First-principles data

| crystal | symmetry | system | theory | remark | result | expt. |
|---|---|---|---|---|---|---|
| Bi2In2Ni3 | C2/m | -1.2% (010) biaxial strain | PBEsol | - | density of states within about 0.2 eV of the Fermi level 0.501 states/eV per atom; energy relative to the unstrained cell 1.805 meV/atom; mean in-plane stress, positive in tension -1.204 GPa | - |
| Mn6Ni4Zn3 | I-43m | - | PBE | - | energy of formation 0.08 eV/atom | - |
| Mg5O6Zn | P2/m | +1.5% shear, axes [001] and [100] | PBE | - | static permittivity 12.8 | - |
| CdSSeZn | P3m1 | +2% (0001) biaxial strain | HSE06@PBE | - | calculated smallest direct gap 1.967 eV | Cd0.5Zn0.5S0.5Se0.5 (wurtzite, P63mc): band gap 2.43 eV (film, 300 K, optical transmission) |
| N7Ti6Zr | R-3m | - | LAK | - | density of states within about 0.4 eV of the Fermi level 0.420 states/eV per atom | - |
| ClMn2Sb | P4mm | - | vdW-DF-cx | - | volume 21.8 Å³/atom | - |
| Ge7Si | Amm2 | +4.5% shear strain between [001] and [100] | r2SCAN | without LO-TO splitting | top optical phonon 400 cm-1 | - |
| GeSb2Te4 | - | sheet, +1% biaxial strain in its plane | PBE | doubtful | ionization energy 4.62 eV | - |
| rutile-type magnesium fluoride | - | +1.5% (001) biaxial strain | PBE | - | volume 11.5 Å³/atom | unstrained MgF2 (P42/mnm): volume 10.87 Å³/atom (diffraction) |
| Se4V2Zn | Fd-3m | - | PBE | - | volume 21.5 Å³/atom | - |
| AsBa2LaO6 | Fm-3m | - | WC | - | energy of formation -2.65 eV/atom | - |
| IMgScTe2 | I-4m2 | - | PBE | - | lowest optical phonon at the zone centre (negative if imaginary) -67.52 cm⁻¹ | - |